DFT results

Task: estimate the DFT-PBEsol result for Ti₄Co₇Ge₃Si₃ (space group R3m) (-2% isotropic strain within the (0001) plane).
Answer: volume 12.0 Å^3/atom

Task: estimate the DFT-PBE result for simple cubic Ge.
Answer: volume 20.3 Å^3/atom
In experiments on Ge (Fd-3m), the volume is 22.64 Å³/atom (298 K, diffraction).

Task: estimate the DFT-PBEsol result for VF₃ (vanadium fluoride) (space group R-3c).
Answer: volume 12.6 Å^3/atom
As measured, VF3 (R-3c) has a volume of 12.95 Å³/atom (diffraction).

Task: estimate the DFT (LDA) result for Sr₃Mo₂O₉ (strontium molybdenum oxide) (space group R-3c) (at a pressure of 6 GPa).
Answer: volume 11.8 Å^3/atom

Task: estimate the DFT-PBEsol result for Mn2FeCo (space group Immm).
Answer: volume 10.7 Å^3/atom

Task: estimate the DFT-PBEsol result for intermetallic ZrMnSn₂ (space group Pmm2) (↑↓↑↓ spin stacking of (010) planes).
Answer: volume 20.1 Å^3/atom

Task: estimate the DFT-PBE result for hexagonal WC (space group P-6m2) (at 10 GPa).
Answer: volume 10.3 Å^3/atom
Measurements on WC (P-6m2) at ambient pressure find a volume of 10.32 Å³/atom (diffraction).

Task: estimate the MACE-MPA-0 (machine-learned potential) result for ZrN (space group P-6m2).
Answer: volume 12.4 Å^3/atom
In the lab, ZrN (Fm-3m) shows a volume of 11.99 Å³/atom (diffraction).